Calculated properties

| Formula | Symmetry | Functional | Remark | Result | measured |
|---|---|---|---|---|---|
| VBr3 | #2 | r2SCAN+U+rVV10 | the magnetic order is undecided | largest atomic moment 1.86 μB; magnetisation 0.21 T; lead of parallel spins over the best other order 0.0 meV per magnetic atom | - |
| AgCoF3 perovskite | - | r2SCAN+U | the magnetic order is undecided | largest atomic moment 2.61 μB; magnetisation 0.00 T | - |
| BiMnS2Cl | #62 | r2SCAN meta-GGA | - | largest atomic moment 4.34 μB; magnetisation 0.00 T; lead of parallel spins over the best other order -27 meV per magnetic atom | - |
| Ra4Cu3TeO12 | #12 | r2SCAN meta-GGA | - | largest atomic moment 0.93 μB; magnetisation 0.00 T; lead of parallel spins over the best other order -3 meV per magnetic atom | - |
| CaNi3 | R-3m | r2SCAN meta-GGA | - | largest atomic moment 0.51 μB; magnetisation 0.22 T; size of the spin polarisation at Fermi level 53 % | - |
| Li2BaMnV2O8 | #147 | r2SCAN+U | the magnetic order is undecided | largest atomic moment 4.22 μB; magnetisation 0.00 T; lead of parallel spins over the best other order 0.0 meV per magnetic atom | - |
| 3R-AgNiO2 | R-3m | r2SCAN+U | - | largest atomic moment 1.26 μB; magnetisation 0.25 T; size of the spin polarisation at Fermi level 100 %; lead of parallel spins over the best other order 22 meV per magnetic atom | AgNiO2 (2H hexagonal, charge-ordered sqrt3 x sqrt3 cell, P6322): ordered moment 1.522 μB (for Ni, 4 K, neutron powder diffraction) |
| Ba3Cr2O8 | #166 | r2SCAN meta-GGA | the magnetic order is undecided | largest atomic moment 0.74 μB; magnetisation 0.00 T | - |
| Mn2OF3 | Cmcm | r2SCAN+U | - | largest atomic moment 4.05 μB; magnetisation 1.46 T; lead of parallel spins over the best other order 10 meV per magnetic atom | - |
| CrV2O4(O2) | #7 | r2SCAN+U | - | largest atomic moment 2.34 μB; magnetisation 0.00 T; lead of parallel spins over the best other order -14 meV per magnetic atom | - |
| K2NaCrAs2 | #72 | r2SCAN meta-GGA | - | largest atomic moment 3.16 μB; magnetisation 0.21 T; size of the spin polarisation at Fermi level 100 %; lead of parallel spins over the best other order 3 meV per magnetic atom | - |
| EuGa2 | Fd-3m | DFT (PBE) | - | largest atomic moment 6.79 μB; magnetisation 0.00 T; size of the spin polarisation at Fermi level 0.0 %; lead of parallel spins over the best other order -3 meV per magnetic atom | - |